Simulation summary

Co<sub>4</sub>Fe<sub>3</sub>Zn in R-3m; r2SCAN meta-GGA; cell volume per atom: 11.3 Å^3/atom
Al<sub>28</sub>C<sub>20</sub>Si in C2/m; r2SCAN meta-GGA; cell volume per atom: 11.8 Å^3/atom
MgBeSe2 in I-42d; HSE06 hybrid DFT; cell volume per atom: 21.3 Å^3/atom
Bi2Mg4O9 in P-3c1; r2SCAN meta-GGA; cell volume per atom: 11.5 Å^3/atom
BaOSZn in Cmcm; r2SCAN meta-GGA; cell volume per atom: 19.7 Å^3/atom [measured: volume = 19.47 Å³/atom (240 K, diffraction)]
CuNa<sub>2</sub>PtSn<sub>2</sub> in Cccm; r2SCAN meta-GGA; cell volume per atom: 20.4 Å^3/atom
Be<sub>7</sub>HgTe<sub>8</sub> in P-42m; r2SCAN meta-GGA; cell volume per atom: 24.1 Å^3/atom
ordered CsLiSe<sub>0.5</sub>S<sub>0.5</sub> in Pmma; HSEsol; cell volume per atom: 26.5 Å^3/atom